First-principles data

formula & space group & system & functional & remark & result & measured \\
\hline
hexagonal CTa & P-62m, No. 189 & - & LDA & - & B_0 290 GPa & CTa (rock salt, Fm-3m): bulk modulus = 283 GPa (single crystal, from measured single-crystal elastic constants) \\
rhombohedral GaInO3 & R3c, No. 161 & +1.6% [11-20] uniaxial strain, lateral dimensions fixed & SevenNet-l3i5 (machine-learned potential) & without LO-TO splitting & highest phonon wavenumber at q = 0 (without LO–TO splitting) 590 cm⁻¹ & - \\
tetragonal BFe6NZn2 & P4/mmm, No. 123 & - & PBE & - & ΔE_f 0.0 eV atom⁻¹ & - \\
Fe2IrNi3B6 & Amm2 & - & PBE & - & near-Fermi-level density of states (DOS, window half-width ≈ 0.4 eV) 0.404 states/eV per atom; spin polarization P close to the Fermi level -8.54 %; maximum spin magnetic moment on a single atom 1.398 Bohr magnetons & - \\
Be3ZnO4 & I-42m & - & PBEsol & - & static dielectric constant ε_0 8 & - \\
antiperovskite InLa3N & - & - & PET-OMat-S (machine-learned potential) & - & B_0 64 GPa & - \\
orthorhombic CdS3Sn3Te & Pmm2, No. 25 & - & PBEsol & - & volume 25 Å^3/atom & - \\
hexagonal Al3Cu3Rh2 & P-6m2, No. 187 & - & SevenNet-l3i5 (machine-learned potential) & - & Hill shear modulus 28.05 GPa; Young's modulus E in the Hill approximation 78.76 GPa; C11 195.3 GPa; C12 137.7 GPa; C13 84.55 GPa; C33 230.4 GPa & - \\
trigonal Al6CoRu3 & P3m1, No. 156 & - & r²SCAN & - & near-Fermi-level density of states (DOS, window half-width ≈ 0.2 eV) 0.482 states/eV per atom & - \\
AlGaSnO5 & P2/m & - & PBE & - & density 5.241 g/cm3; mean nearest-neighbor separation 1.913 Å; lattice constant a 10.67 Å; b-axis length 3.106 Å; c 11.41 Å; conventional unit cell angle β 98.05 degrees & - \\
monoclinic MgMnSeTe & Pm, No. 6 & - & MACE-MPA-0 (machine-learned potential) & - & volume 23 Å^3/atom & - \\
trigonal CdMgO3Zn & P3m1, No. 156 & -2% isotropic strain within the (11-20) plane & r²SCAN & - & elastic strain energy 8.441 meV atom⁻¹; average in-plane stress (tensile positive) -6.237 GPa & - \\
rhombohedral NSr2 & R-3m, No. 166 & - & optB88-vdW & - & theoretical bandgap energy 0.0 eV & - \\
cubic Ba2O6PbSn & Fm-3m, No. 225 & - & PBE & - & wavenumber of the lowest-lying optical phonon at the Brillouin zone centre (negative if imaginary) -126.6 cm⁻¹ & - \\
hexagonal Ga2NP & P-6m2, No. 187 & - & r2SCAN+D4 & - & ΔE_f 0.3 eV atom⁻¹ & - \\
trigonal AlGa4In3Se8 & P3m1, No. 156 & -1% axial strain in the [1-100] direction & HSE06@PBE & - & theoretical lowest direct band-gap energy E_dir 1.381 eV & - \\
tetragonal HfO6Pb2Ti & P4mm, No. 99 & - & HSE06 & - & theoretical lowest direct band-gap energy E_dir 3.905 eV & - \\
hexagonal Co3GeSi2Zr3 & P-6, No. 174 & - & LDA & - & density 7.522 g/cm3; mean nearest-neighbor separation 2.490 Å; lattice constant a 6.245 Å; c 3.786 Å; ⟨d_NN⟩ (Zr site, 15-fold coordination) 2.920 Å & - \\
orthorhombic O3W & Cmcm, No. 63 & - & r2SCAN+rVV10 & doubtful: it includes the strain energy of another functional's geometry & ΔE_f -2.3 eV atom⁻¹ & O3W (monoclinic, P21/c): formation enthalpy = -842.7 kJ/mol (298 K) \\
D03 Fe3Si & - & - & PBEsol & - & volume 11 Å^3/atom & volume = 11.24 Å³/atom (diffraction) \\
Ga3PAs2 & Cm & +2.4% uniaxial strain along [001] & PBE & - & lattice constant a 14.78 Å; b-axis length 3.979 Å; c 9.774 Å; density 4.695 g/cm3; mean nearest-neighbor separation 2.438 Å; d_min(Ga–first shell) 2.398 Å & - \\
monoclinic GeSi7Ti4 & C2, No. 5 & - & PBE & - & volume 14 Å^3/atom & - \\
hexagonal Lu5Sn3 & P63/mcm, No. 193 & - & r²SCAN & - & density 9.774 g/cm3; mean nearest-neighbor separation 3.027 Å; lattice constant a 8.714 Å; c 6.360 Å; mean first-shell distance at the Lu site 3.177 Å & - \\
hexagonal CNa6Se & P-6m2, No. 187 & - & PBEsol & - & near-Fermi-level density of states (DOS, window half-width ≈ 0.2 eV) 0.217 states/eV per atom & - \\
MgCdS2 & P3m1 & - & PBEsol & - & wavenumber of the lowest-lying optical phonon at the Brillouin zone centre (negative if imaginary) 59.70 cm⁻¹ & - \\
WC3O8 & C2 & - & PBEsol & - & ΔE_f -1.0 eV atom⁻¹ & - \\
Zr3CN & R-3 & - & PET-OMat-S (machine-learned potential) & - & volume 15 Å^3/atom & - \\
rhombohedral CdPbSe2 & R-3m, No. 166 & - & PBE & - & B_0 53 GPa & - \\
rhombohedral AlGaO3 & R3c, No. 161 & - & MS2 & doubtful: it includes the strain energy of another functional's geometry & ΔE_f -2.6 eV atom⁻¹ & - \\
tetragonal CGeSi14 & P-42m, No. 111 & - & MACE-MPA-0 (machine-learned potential) & - & B_0 75 GPa & - \\
trigonal AgAuPdSn & P3m1, No. 156 & - & LDA & - & theoretical bandgap energy 0.0 eV & - \\
monoclinic Al3Ga5N8 & Cm, No. 8 & -1.2% isotropic strain within the (001) plane & HSE06@PBE & - & theoretical bandgap energy 3.9 eV & - \\